Q: What does GGA-PBE give for Si2N2O (disilicon dinitride oxide) (Cmc2_1, orthorhombic) (under uniaxial strain of +2.4% in the [100] direction, other dimensions fixed)?
A: The calculated band gap is 4.88 eV.

Task: estimate the GGA-PBEsol result for In3GaAl2N6 (P3m1, trigonal) (P3m1 site ordering, fraction of unlike pairs = 0%).
Answer: calculated band gap 0.35 eV

Task: estimate the WC result for MgZn2HgSe4 (Pmm2, orthorhombic) (under biaxial strain of +0.5% in the (001) plane).
Answer: calculated band gap 0.56 eV

Q: What does SCAN give for TaCd3 (Pm-3m, cubic) (under biaxial strain of +0.5% in the (001) plane)?
A: The calculated band gap is 0.00 eV.

Task: estimate the PBE+SOC result for a 2D sheet of Ti2Se3S3 (fixed Hf2Se3S3 cell).
Answer: calculated band gap 0.32 eV

Task: estimate the PBE0 result for GeSi2 (P-3m1) (+3.6% biaxial strain in the (0001) plane).
Answer: calculated band gap 1.45 eV

Q: What does HSE06+D3(BJ) give for rutile germanium(IV) oxide (P4_2/mnm, tetragonal) (under uniaxial strain of +2% in the [100] direction, other dimensions fixed)?
A: The calculated band gap is 3.32 eV.
Experimentally, unstrained GeO2 (rutile, P42/mnm) has a band gap of 4.68 eV (10 K, optical absorption).

Task: estimate the r²SCAN result for Sr6SiGeO2 (Pmma, orthorhombic).
Answer: calculated band gap 0.49 eV

Q: What does HSE give for a 2D sheet of MoS2 (moly disulfide) (uniaxial strain of +3% parallel to the shortest primitive vector)?
A: The calculated band gap is 2.14 eV.

Q: What does GGA-PBEsol give for Mg3ZnSn2O8 (R-3m, rhombohedral) (under uniaxial strain of +1.6% in the [0001] direction, other dimensions fixed)?
A: The calculated band gap is 1.18 eV.

Q: What does r²SCAN give for YSc2N3 (Immm) (-0.5% uniaxial strain along [100])?
A: The calculated band gap is 0.41 eV.

Q: What does HSE06@PBE give for M'-type yttrium orthotantalate (P2/c symmetry prior to optimization)?
A: The calculated band gap is 5.93 eV.
Experimentally, it has a band gap of 5.1 eV (powder, absorption edge and luminescence excitation).